Computed values

Calculations on In3P2As in I-4m2 with r2SCAN yield a hole eff. mass (directional harmonic avg.) of 0.120 m_0.
Calculations on the barium platinum phosphide BaPt2P in I41/amd with HSE06 (remark: without LO-TO splitting) yield a highest phonon wavenumber at q = 0 (without LO–TO splitting) of 499 cm^-1.
With HSE06, we obtain for the radium platinum chloride RaPtCl6 in R-3m (biaxially strained by +0.75% in the (0001) plane) a cell length a of 9.772 Å, a lattice parameter c of 8.119 Å, a density ρ of 4.703 g/cm^3, a mean distance to the closest neighbouring atom of 2.439 Å, a minimum first-shell distance around Pt of 2.320 Å and a maximum first-shell bond length around platinum of 2.320 Å.
Calculations on C20H28Br2O4 in P21/c (pressurized to 2 GPa) with optB88-vdW yield a cell volume per atom of 8.5 Å3/atom. When C20H28Br2O4 (P21/c) at ambient pressure is measured, the volume is 9.72 Å³/atom (100 K, diffraction).